Simulation summary

Formula, Symmetry, System, experiment, Theory, Remark, Result
AuCuMg2Si2, F222, -, -, MACE-MPA-0 (machine-learned potential), -, lowest optical phonon at the zone centre (negative if imaginary) 31.13 cm⁻¹
ordered CuIn0.5Ga0.5O2, No. 164, -, -, PBE0, -, calculated band gap 2.47 eV
MnGeS3, No. 146, -, -, GGA-PBE, not the ground state, density of states within about 0.2 eV of the Fermi level 0.574 states/eV per atom; largest spin moment on one atom 2.476 μB
BaBrI, No. 216, pressure: 4 GPa, "BaBrI (Pnma): density 5.2 g/cm³ (single crystal, Eu-doped)", GGA-PBEsol, -, lattice constant a 7.611 Å; density 5.185 g/cm³; mean distance to the nearest neighbour 3.296 Å; mean distance from the Ba site to its 8 nearest neighbours 3.296 Å
ZrS2, -, free-standing 2D crystal, -, GGA-PBE, -, electron affinity 5.27 eV
ordered Zr0.75Hf0.25O2, No. 25, -1.5% axial strain in the [100] direction, -, GGA-PBEsol, -, calculated smallest direct gap 4.170 eV
ordered SrZr0.5Ti0.5O3, No. 38, pressure: 2 GPa, -, LDA+U, doubtful, mean electron mass 2.75 electron masses
MgGeO2, Cmc21, -, -, rSCAN, doubtful: it includes the strain energy of another functional's geometry, energy of formation -1.89 eV per atom
ScSb3STe5, R3m, -, -, DFT-LDA, -, mean electron mass 0.20 electron masses
TiMoC, P3m1, -, -, MACE-MPA-0 (machine-learned potential), -, energy of formation -0.52 eV per atom
cubic perovskite CsMnF3, -, -, -, GGA-PBE, not the ground state, net moment 1.00 μB per atom
TaVSe5, I4mm, on the lattice of TaNbSe5, -, GGA-PBEsol, -, net moment 0.12 μB per atom
Cd6As3Sb, R-3m, -, -, MACE-MPA-0 (machine-learned potential), -, lowest optical phonon at the zone centre (negative if imaginary) -57.69 cm⁻¹
In2Ga3AlSb6, P3m1, -, -, PBE+D3(BJ), doubtful, shear modulus (Hill average) 20.95 GPa; Young's modulus (Hill average) 54.70 GPa; elastic constant C11 74.37 GPa; elastic constant C12 40.11 GPa; elastic constant C13 24.99 GPa; elastic constant C33 93.36 GPa
rock salt ZrN, No. 225, -, volume 11.99 Å³/atom (diffraction), GGA-PBE, -, volume 12.1 Å³ per atom
cubic perovskite PbSnO3, No. 221, optimization started from an orthorhombic Pmmm cell, PbSnO3 (Fd-3m): volume 15.39 Å³/atom (diffraction), MACE-MPA-0 (machine-learned potential), -, volume 14.0 Å³ per atom
RuCo3NiSi10, Cm, at 12 GPa, -, r²SCAN, -, density of states within about 0.4 eV of the Fermi level 0.300 states/eV per atom
Mg2AsBr, No. 166, "biaxial ε_∥ = -1%, (10-10) plane", -, GGA-PBE, -, "energy relative to the unstrained cell 0.892 meV/atom; mean in-plane stress, positive in tension -0.644 GPa"
Sr2SnS4, Ama2, -2.4% biaxial strain in the (010) plane, -, MACE-MPA-0 (machine-learned potential), -, "energy relative to the unstrained cell 7.878 meV/atom; mean in-plane stress, positive in tension -1.983 GPa"
OsFeSb3As, No. 6, -, -, GGA-PBEsol, doubtful, density of states within about 0.2 eV of the Fermi level 0.304 states/eV per atom
MoVS2Te2, No. 156, +0.75% axial strain in the [1-100] direction, -, PBE+D3(BJ), -, mean transverse strain -0.122 %
ordered Sn0.5Ge0.25Si0.25, No. 25, "biaxial ε_∥ = +1%, (001) plane", -, GGA-PBE, -, density of states within about 0.2 eV of the Fermi level 0.053 states/eV per atom
Ni4ZnO5, No. 71, "biaxial ε_∥ = -1.5%, (001) plane", -, GGA-PBE, doubtful, net moment 0.71 μB per atom
TlPbI2Br, No. 123, -, -, DFT-LDA, -, hole mass (harmonic mean over directions) 0.079 m_e